With PBE+D3(BJ), we obtain for SSeZr (#156) (same cell size and shape as SnSSe) a bulk modulus B of 34 GPa. With vdW-DF-cx, we obtain for CV (#225) (same cell size and shape as TaC) a bulk modulus B of 105 GPa. Calculations on GaP (#166) with PBE+D3 yield a bulk modulus B of 77 GPa. Measurements on GaP (F-43m) find a bulk modulus of 88.2 GPa (300 K, from measured elastic constants). Calculations on ordered InAs0.5Sb0.5 (#156) with SevenNet-l3i5 (machine-learned potential) yield a bulk modulus B of 42 GPa. With DFT-PBE, we obtain for BaOSSr (#123) a bulk modulus B of 53 GPa. Calculations on ordered Ta0.8Nb0.2C (#187) with PET-MAD-S 1.6 (machine-learned potential) yield a bulk modulus B of 223 GPa. Calculations on In5ScN6 (P31m) with GFN1-xTB (tight binding) yield a bulk modulus B of 80 GPa. With MACE-MPA-0 (machine-learned potential), we obtain for AuCu3O2 (#166) a bulk modulus B of 89 GPa. With MACE-MPA-0 (machine-learned potential), we obtain for ordered AlP0.5As0.5 (#115) a bulk modulus B of 92 GPa. With DFT-PBE, we obtain for B6Ca (#221) (same cell size and shape as YB6) a bulk modulus B of 170 GPa. In the lab, unstrained B6Ca (Pm-3m) shows a bulk modulus of 170 GPa (powder, synchrotron XRD in a diamond anvil cell at room temperature). Calculations on N2TaV (#25) with PET-OMAD-S (machine-learned potential) yield a bulk modulus B of 308 GPa. Calculations on C2HfTa (#160) with PET-OMAD-S (machine-learned potential) yield a bulk modulus B of 190 GPa.